| Crystal | Symmetry | lab value | Method | Calculated maximum gap around the Fermi energy [eV] | Calculated ε(lowest unoccupied) − ε(highest occupied) [eV] |
|---|---|---|---|---|---|
| Al4ScN5 | Cm | Sc0.20Al0.80N (wurtzite, P63mc): band gap = 5.4 eV (film, optical absorption) | revM11 | 9.536 | 9.536 |